{"formula": "TiRhPtIn", "sg": "I-4m2", "xc": "vdW-DF3-opt2", "near-Fermi-level density of states (DOS, window half-width ≈ 0.2 eV) [states/eV per atom]": 0.565, "mean Fermi speed [10⁵ m/s]": 2.195}
{"formula": "TiO", "sg": "P-6m2", "xc": "HSE06", "near-Fermi-level density of states (DOS, window half-width ≈ 0.2 eV) [states/eV per atom]": 0.015}
{"formula": "L12 Mn3Ge", "sg": "Pm-3m", "measured": "ordered moment = 0.87 μB (powder, for Mn, saturation magnetisation per Mn)", "xc": "PBEsol+SOC", "near-Fermi-level density of states (DOS, window half-width ≈ 0.2 eV) [states/eV per atom]": 1.197, "largest local spin magnetic moment μ_spin [Bohr magnetons]": 2.345, "magnitude of the largest atomic orbital magnetic moment [Bohr magnetons]": 0.017}
{"formula": "zincblende CoN", "xc": "rSCAN", "near-Fermi-level density of states (DOS, window half-width ≈ 0.2 eV) [states/eV per atom]": 0.716, "mean Fermi speed [10⁵ m/s]": 5.016}
{"formula": "SrPt3In2", "sg": "P6/mmm", "xc": "mBEEF", "near-Fermi-level density of states (DOS, window half-width ≈ 0.2 eV) [states/eV per atom]": 0.284}
{"formula": "Hf2ZrC3", "sg": "I4/mmm", "xc": "vdW-DF-cx", "near-Fermi-level density of states (DOS, window half-width ≈ 0.2 eV) [states/eV per atom]": 0.141}
{"formula": "ScO2", "sg": "P-1", "case": "+1% [001] uniaxial strain", "xc": "r²SCAN+D3(BJ)", "near-Fermi-level density of states (DOS, window half-width ≈ 0.2 eV) [states/eV per atom]": 0.309, "E_strain [meV/atom]": 0.468, "σ (uniaxial, tension positive) [GPa]": 1.420}
{"formula": "Rh3Sn", "sg": "I4/mmm", "xc": "LDA", "near-Fermi-level density of states (DOS, window half-width ≈ 0.2 eV) [states/eV per atom]": 1.327, "mean Fermi speed [10⁵ m/s]": 2.009}
{"formula": "Zr2AgAuZn2", "sg": "P-6m2", "xc": "r²SCAN+rVV10", "near-Fermi-level density of states (DOS, window half-width ≈ 0.2 eV) [states/eV per atom]": 0.548}
{"formula": "Ti2GeSi3", "sg": "C2", "xc": "optB88-vdW", "near-Fermi-level density of states (DOS, window half-width ≈ 0.2 eV) [states/eV per atom]": 0.378}
{"formula": "CoCu2Al", "sg": "Pmmm", "xc": "LDA", "near-Fermi-level density of states (DOS, window half-width ≈ 0.2 eV) [states/eV per atom]": 0.499, "mean Fermi speed [10⁵ m/s]": 3.483}
{"formula": "Ba2ZrNbO6", "sg": "Fm-3m", "xc": "HSEsol", "near-Fermi-level density of states (DOS, window half-width ≈ 0.2 eV) [states/eV per atom]": 0.191}
{"formula": "delta-Al3Ni2", "sg": "P-3m1", "xc": "AM05", "near-Fermi-level density of states (DOS, window half-width ≈ 0.2 eV) [states/eV per atom]": 0.259}
{"formula": "fluorite-type CoSi2", "xc": "r²SCAN-L", "near-Fermi-level density of states (DOS, window half-width ≈ 0.2 eV) [states/eV per atom]": 0.346, "mean Fermi speed [10⁵ m/s]": 7.406}
{"formula": "SrAs2", "sg": "P2_1/m", "xc": "r2SCAN", "near-Fermi-level density of states (DOS, window half-width ≈ 0.2 eV) [states/eV per atom]": 0.058}
{"formula": "Nb3Mo", "sg": "Cmcm", "xc": "vdW-DF-cx", "near-Fermi-level density of states (DOS, window half-width ≈ 0.2 eV) [states/eV per atom]": 1.026}